Calculated properties

niobium diselenide (NbSe2), 2D sheet, ΔL/L0 = +2.4% along the in-plane direction orthogonal to a shortest lattice vector, other dimensions clamped by GFN1-xTB (tight binding) → density of electronic states g(E) within roughly 0.2 eV on either side of the Fermi level 1.603 states/eV per atom, strain energy per atom 2.295 meV/atom, σ2D (uniaxial, tensile positive) 0.886 N/m
rhombohedral Al4Ni2CoRu (R-3m), (0001) in-plane biaxial strain of +0.8% by DFT (PBE) → density of electronic states g(E) within roughly 0.2 eV on either side of the Fermi level 0.469 states/eV per atom, spin polarization P close to the Fermi level 10.81 %, highest spin moment of any atom 0.775 μB, strain energy per atom 1.684 meV/atom, ⟨σ∥⟩ (tension positive) 2.863 GPa
cobalt(II) bromide (CoBr2), 2D sheet, uniaxial ε = +1.6% along the shortest lattice translation by optB88-vdW → density of electronic states g(E) within roughly 0.2 eV on either side of the Fermi level 0.797 states/eV per atom, spin polarization P close to the Fermi level -53.75 %, highest spin moment of any atom 2.383 μB
NaTl-type LiZn (Fd-3m) by DFT (r2SCAN) → density of electronic states g(E) within roughly 0.2 eV on either side of the Fermi level 0.294 states/eV per atom, Fermi velocity averaged over the Fermi surface 10.64 10⁵ m/s
ZrTi5 (P-6m2) by DFT (PBEsol) → density of electronic states g(E) within roughly 0.2 eV on either side of the Fermi level 1.013 states/eV per atom
cubic cobalt (Co) (Fd-3m) by DFT (PBE) → density of electronic states g(E) within roughly 0.2 eV on either side of the Fermi level 1.138 states/eV per atom, spin polarization P close to the Fermi level -67.92 %, highest spin moment of any atom 1.731 μB; vs expt.: Co (phase not stated): ordered moment 1.71 μB (for Co, spin moment, 3d plus 4s, neutron diffraction)
trigonal TiZrHfSe6 (P3m1) by r²SCAN+rVV10 (remark: doubtful) → density of electronic states g(E) within roughly 0.2 eV on either side of the Fermi level 0.387 states/eV per atom
rhombohedral NiCoLa2 (R3m), P = 2 GPa by rev-vdW-DF2 → density of electronic states g(E) within roughly 0.2 eV on either side of the Fermi level 1.103 states/eV per atom
cubic Ru2W (Fd-3m), in the unit cell of NbRu2 by rSCAN → density of electronic states g(E) within roughly 0.2 eV on either side of the Fermi level 1.357 states/eV per atom
W4VN5 (I4/m), at 4.5 GPa by DFT (PBE) (remark: doubtful) → density of electronic states g(E) within roughly 0.2 eV on either side of the Fermi level 0.523 states/eV per atom, highest spin moment of any atom 1.638 μB
TaTiSi2 (Pmmm) by revPBE → density of electronic states g(E) within roughly 0.2 eV on either side of the Fermi level 0.550 states/eV per atom, Fermi velocity averaged over the Fermi surface 5.004 10⁵ m/s
orthorhombic MoTi3N2 (Imm2), -0.75% axial strain in the [010] direction by DFT (PBEsol) → density of electronic states g(E) within roughly 0.2 eV on either side of the Fermi level 0.683 states/eV per atom, strain energy per atom 0.701 meV/atom, uniaxial stress (+ tensile, − compressive) -2.367 GPa
face-centered cubic copper by DFT (PBEsol) → density of electronic states g(E) within roughly 0.2 eV on either side of the Fermi level 0.287 states/eV per atom, Fermi velocity averaged over the Fermi surface 11.27 10⁵ m/s, Hill-averaged shear modulus GH 65.74 GPa, Young's modulus (Voigt–Reuss–Hill average) 175.5 GPa, elastic constant C11 220.9 GPa, elastic constant C12 154.9 GPa; vs expt.: shear modulus 46.4 GPa (fcc), Young's modulus 117 GPa (fcc), C11 168.4 GPa (single crystal, 300 K), C12 121.4 GPa (single crystal, 300 K)
tetragonal Ti2BiLaO6 (P4/mmm) by DFT (PBE) → density of electronic states g(E) within roughly 0.2 eV on either side of the Fermi level 0.598 states/eV per atom
MoGaAs (I4mm), +1.6% biaxial strain in the (110) plane by DFT (PBEsol) → density of electronic states g(E) within roughly 0.2 eV on either side of the Fermi level 0.245 states/eV per atom, Fermi velocity averaged over the Fermi surface 3.593 10⁵ m/s, strain energy per atom 8.815 meV/atom, ⟨σ∥⟩ (tension positive) 5.635 GPa
PtSnO2 (R-3m), on the lattice of PtCoO2 by DFT (PBEsol) → density of electronic states g(E) within roughly 0.2 eV on either side of the Fermi level 0.330 states/eV per atom, Fermi velocity averaged over the Fermi surface 5.165 10⁵ m/s, direction-averaged ωp 5.493 eV, ωp (basal plane) 6.030 eV, Drude plasma energy ħω_p along the c axis 4.220 eV, direction-averaged resistivity scaling figure of merit (ρ0λ) 10.77 10⁻¹⁶ Ω m²
hexagonal ordered Ni2Si0.5Ge0.5 (P-6m2), in the unit cell of Pd4SiGe by DFT (PBEsol) → density of electronic states g(E) within roughly 0.2 eV on either side of the Fermi level 0.796 states/eV per atom
infinite-layer CuCaO2, (100) in-plane biaxial strain of -1.5% by DFT (PBE) → density of electronic states g(E) within roughly 0.2 eV on either side of the Fermi level 0.186 states/eV per atom, Fermi velocity averaged over the Fermi surface 6.414 10⁵ m/s, strain energy per atom 3.731 meV/atom, ⟨σ∥⟩ (tension positive) -3.349 GPa
hexagonal thallium monoselenide (TlSe) (P63/mmc) by PBEsol+SOC → density of electronic states g(E) within roughly 0.2 eV on either side of the Fermi level 0.513 states/eV per atom, Fermi velocity averaged over the Fermi surface 5.460 10⁵ m/s
niobium dioxide (NbO2), 2D sheet, uniaxial ε = -0.8% along the shortest lattice translation by DFT (PBE) (remark: doubtful: the cells may differ in a second way, such as a distortion that only some of them made, so their differences needn't come from the stated change) → density of electronic states g(E) within roughly 0.2 eV on either side of the Fermi level 0.527 states/eV per atom, strain energy per atom -4.418 meV/atom, σ2D (uniaxial, tensile positive) -0.065 N/m
stannite-type copper manganese tin sulfide, biaxially strained by +1.5% in the (001) plane, cell otherwise fixed by DFT (PBEsol) → density of electronic states g(E) within roughly 0.2 eV on either side of the Fermi level 0.155 states/eV per atom, spin polarization P close to the Fermi level 26.14 %, highest spin moment of any atom 3.848 μB, ⟨σ∥⟩ (tension positive) 2.302 GPa; vs expt.: unstrained Cu2MnSnS4 (I-42m): ordered moment 4.28 μB (single crystal, for Mn, 2 K, single-crystal neutron diffraction)
Ag2PdGe (P3m1), at 5 GPa by vdW-DF2 (remark: doubtful: the k-mesh, or the interpolation on it, may be too coarse) → density of electronic states g(E) within roughly 0.2 eV on either side of the Fermi level 0.415 states/eV per atom, Fermi velocity averaged over the Fermi surface 7.187 10⁵ m/s
orthorhombic TaZrHf2Si4 (Pmm2) by DFT (PBEsol) → density of electronic states g(E) within roughly 0.2 eV on either side of the Fermi level 0.450 states/eV per atom
Zr2CN (P4/mmm), +3% biaxial strain in the (100) plane, other dimensions held by PBEsol+SOC → density of electronic states g(E) within roughly 0.2 eV on either side of the Fermi level 0.269 states/eV per atom, Fermi velocity averaged over the Fermi surface 7.736 10⁵ m/s